DFT results

K2BaCu3As3 (potassium barium copper arsenide) in R-3c by r2SCAN+rVV10 => net moment 0.0 μB per atom
ZnBe4Se5 (zinc beryllium selenide) in R3m, temperature: 300, bands: hse06, carriers: holes, doping: 19 by phonons at Γ and the response to a field (r2SCAN) => static permittivity, as AMSET was given it 7.8, polar phonon's effective energy 53 meV
Y2(CO3)3 in Cm by HSE06 hybrid DFT => calculated band gap 6.6 eV
SrTi2N3 (strontium titanium nitride) in Immm by r2SCAN meta-GGA => volume 13 Å³ per atom
TlScSe2 in P-3m1, element: Tl by r2SCAN+rVV10, harmonic => frequency of the lowest optical phonon at the zone's centre by r2SCAN with dispersion forces (negative if imaginary) 41 cm⁻¹, highest phonon at Γ without the LO shift by r2SCAN 273 cm⁻¹, lowest phonon among the waves that double the cell (negative if imaginary) by r2SCAN 26 cm⁻¹, most imaginary phonon (negative, or 0 if there is none) by r2SCAN 0 cm⁻¹, top of the phonon spectrum by r2SCAN 301 cm⁻¹, mean phonon frequency by r2SCAN 122 cm⁻¹
Cs2CdZrSe4 (cesium cadmium zirconium selenide) in Fddd by r2SCAN meta-GGA => density 2.93 g/cm³, energy above competing phases 118 meV/atom, cohesive energy 3.58 eV/atom
Tl2Mo2O7 in P-1 by r2SCAN+rVV10 => volume 17 Å³ per atom
RbTh2PdAs3 in P-6m2 by r2SCAN+rVV10 => energy of formation -1.2 eV per atom
Tl6TeO12 in R-3 by r2SCAN meta-GGA => volume 14 Å³ per atom [expt.: volume = 13.32 Å³/atom (diffraction)]
SbPSO7 in P1 by r2SCAN+rVV10, calibrated => isomer shift of ¹²¹Sb -8.24 mm/s
CaAuBi intermetallic in P6_3mc by r2SCAN+rVV10 => energy of formation -0.8 eV per atom
SnGeF4 in P2/c by optB86b-vdW => energy of formation -2.3 eV per atom
ZrP2 (zirconium phosphide) in Pnma by r2SCAN meta-GGA => share of sunlight that a flat surface absorbs 51 %, plasmonic quality −ε1/ε2 at 633 nm 0.00, reflectance at 633 nm 46 %
TlNi2S2 (thallium nickel sulfide) in I4/mmm by r2SCAN, for the best-conducting or the mean polarisation => energy of the lowest plasmon for the best-conducting or the mean polarisation 1.30 eV
BaHI in P4/nmm by r2SCAN meta-GGA => static permittivity 10
elpasolite Cs2NaLaI6 by r2SCAN meta-GGA => energy of formation -1.7 eV per atom